DFT results

crystal  space group  system  theory  calculated band gap E_g [eV]  experiment
rhombohedral Hf2GaC  R-3m, no. 166  ε_[11-20] = -1.5%, uniaxial  DFT (LDA)  0.0  -
Cu2Co2PtNi  P4/mmm  +1% biaxial strain in the (001) plane, other dimensions held  DFT (PBEsol)  0.0  -
SrCaAgAs  F-43m  on the lattice of SrCaAgSb  r²SCAN0  0.8  -
m-lanthanum niobate  -  +2.4% (001) biaxial strain, out-of-plane dimension fixed  DD-PBE0  6.1  unstrained LaNbO4 (monoclinic fergusonite, C2/c): band gap 4.35 eV (powder, UV-vis diffuse reflectance)
HfPdSi  P-6m2  -  hybrid DFT (HSE06)  0.0  -
tetragonal Sr3Ga2O6  I4/mmm, no. 139  -  r²SCAN+rVV10  1.8  -
trigonal SbSeBr (antimony selenobromide)  P3m1, no. 156  -  DFT (r2SCAN)  1.2  SbSeBr (SbSI type, Pnma): band gap 1.84 eV
orthorhombic Ga3BP3As  Amm2, no. 38  -  DFT (r2SCAN)  1.1  -
orthorhombic VCrW  Fmm2, no. 42  -  hybrid DFT (HSE06)  0.0  -
β-krypton difluoride  -  pressure: 2 GPa  rVV10  2.1  -
trigonal HfZr2Se3Te3  P3m1, no. 156  -  HSE06+D3(BJ)  0.0  -
ScSeF  C2/m  -  r²SCAN+D3(BJ)  2.0  -
rhombohedral CaPdBi2O6  R3, no. 146  -  HISS  3.0  -
hexagonal TiWS2Te2  P-6m2, no. 187  ε_[11-20] = +1%, uniaxial  DFT (r2SCAN)  0.0  -
orthorhombic RbH2I  Pmmn, no. 59  -  DD-r²SCANH  7.3  -
trigonal Ga6PAs2Sb3  P3m1, no. 156  -  v2-sregTM  0.0  -
orthorhombic InS (indium monosulfide)  Pnnm, no. 58  (001) biaxial strain, ε = +1%  DFT (LDA)  1.2  unstrained InS (Pnnm): band gap 1.9 eV (single crystal, 300 K, optical measurements)
rhombohedral V3Mo3Si2  R32, no. 155  -  HSEsol  0.0  -
monoclinic Ba4SbICl4  Cm, no. 8  -  hybrid DFT (HSE06)  2.2  -
rhombohedral Ta2C (tantalum hemicarbide)  R-3m, no. 166  at the lattice parameters of Hf2C  hybrid DFT (HSE06)  0.0  unstrained Ta2C (hexagonal): band gap 0 eV (metallic, no gap)
monoclinic ordered Hf0.5Ti0.5Se2  P2/m, no. 10  (100) biaxial strain, ε = +1%  DFT (LDA)  0.0  -
T′-lanthanum cuprate  I4/mmm, no. 139  -  hybrid DFT (HSE06)  0.0  -
monoclinic NaY2AgSe4  P2/m, no. 10  pressure: 1 GPa  hybrid DFT (HSE06)  2.5  -
hexagonal Fe3PbSb2  P-6m2, no. 187  -  hybrid DFT (HSE06)  0.0  -